[r²SCAN] hexagonal MoRu3 in P-6m2, #187: average volume per atom = 14 A^3/atom
[r²SCAN] tetragonal Fe14GaSi in P4/mmm, #123: average volume per atom = 12 A^3/atom
[r²SCAN] eta-trimanganese dinitride: average volume per atom = 11 A^3/atom
[r²SCAN] tetragonal Sr3Zr2O7 in I4/mmm, #139: average volume per atom = 15 A^3/atom
[r²SCAN] cubic Ta6AlSb in Pm-3, #200: average volume per atom = 18 A^3/atom
[r²SCAN] tetragonal SrTe3O8 in P42/m, #84: average volume per atom = 13 A^3/atom; vs experiment: volume 13.15 Å³/atom (295 K, diffraction)
[r²SCAN+rVV10] half-Heusler ScPdSb in F-43m: average volume per atom = 21 A^3/atom
[r²SCAN] cubic LiTiCoSi in F-43m, #216: average volume per atom = 12 A^3/atom